## calcium manganese oxide (CaMn4O8) (space group P21/c)
r2SCAN meta-GGA results
incompressibility: 122 GPa

## cerium aluminum nitride (Ce3AlN) (space group Pm-3m)
DFT (PBEsol) results
largest local moment: 0.52 Bohr magnetons
magnetization: 0.22 T
modulus of the electron spin polarization P(EF): 33 %
energy of the lowest non-ferromagnetic order relative to the ferromagnetic state: 14 meV per magnetic atom

## calcium aluminum oxide (Ca4Al6O13) (space group I-43m), (111) surface
r2SCAN meta-GGA results
remark: may be polar
E_surf: 1.56 J/m2

## In4As3P (space group P-43m), interstitial sodium atom
r²SCAN+rVV10 results
remark: may include the filling of a band
single-atom sodium binding energy in the host: -0.45 eV
insertion voltage V_ins (one Na atom added): -0.45 V

## ZnS2O6F2 (space group P-3)
r²SCAN+U, scaled to measurement results
Mn²⁺ emission energy (r2SCAN+U): 2.01 eV

## chalcopyrite CuAlSe2 (space group I-42d)
r²SCAN+rVV10 results
shear modulus: 31 GPa
elastic modulus: 82 GPa

## yttrium mercury selenide (Y4HgSe2) (space group Cmcm), neutral missing selenium atom
r²SCAN+rVV10 results
total magnetic moment change ΔM upon vacancy formation: 0.00 Bohr magnetons

## Dy2SeS (space group R3m)
r²SCAN+rVV10 results
V/N: 22.1 Å^3/atom

## Y-Zr-Ru compound YZrRu2 (space group P4/mmm), (001) surface
r²SCAN+rVV10 results
E_surf: 2.32 J/m2

## Ce-Ir compound CeIr2 (space group Fd-3m), (100) surface
DFT (PBEsol) results
E_surf: 2.05 J/m2

## Ca3Pd2Al9 (space group Immm), (100) surface
r²SCAN+rVV10 results
E_surf: 1.24 J/m2

## As2Se3 (space group Pnma), (100) surface
HSE06, as a correction to r²SCAN+rVV10 results
HSE06-calculated ionization energy (IE): 5.25 eV
electron affinity χ calculated with HSE06: 4.06 eV

## MnGe2Se4 (space group P-1)
HSE06 hybrid DFT results
calculated smallest direct band-gap energy Eg,dir: 1.11 eV

## HgCd3Te4 (space group P-4m2)
r²SCAN+rVV10 results
area fraction of {001} facets in the Wulff shape: 29.7 %

## yttrium vanadium oxide (YVO4) (space group I41/amd)
r2SCAN meta-GGA results
shear modulus: 53 GPa
elastic modulus: 141 GPa
measured: Young's modulus = 133 GPa

## Ca-Ni-In compound CaNiIn4 (space group Pmma)
r2SCAN meta-GGA results
net magnetic moment μ: 0.00 Bohr magnetons per atom

## La3Ni2Ga3 (space group Cmcm)
r²SCAN, for its lowest face results
surface energy: 0.65 J/m2
WF: 2.34 eV

## Ca-Ir-Cu compound CaIrCu (space group Imma), (001) surface
r2SCAN meta-GGA results
E_surf: 1.27 J/m2

## BiCu16Ga15Te16S16 (space group P1)
r²SCANh results
net magnetic moment μ: 0.00 Bohr magnetons per atom

## Ag2Zn3 (space group C2/m)
r2SCAN meta-GGA results
V/N: 15.2 Å^3/atom

## Fe2TiSi (space group Fm-3m), (110) surface
RPBE results
remark: on (110), next to Fe, Si and Ti
RPBE dissociative adsorption energy of N2 (adjacent fragments): -1.60 eV

## AlAsO4 (space group I-4), neutral missing oxygen atom, O-rich
r2SCAN meta-GGA results
formation energy E_f: 3.30 eV

## potassium tin antimonide (KSnSb) (space group P63mc)
HSE06+D3 results
V/N: 34.1 Å^3/atom
measured: volume = 35.89 Å³/atom (diffraction)

## barium thulium selenide (BaTm2Se4) (space group Pnma)
r2SCAN meta-GGA results
remark: 4f moments left out
net magnetic moment μ: 0.00 Bohr magnetons per atom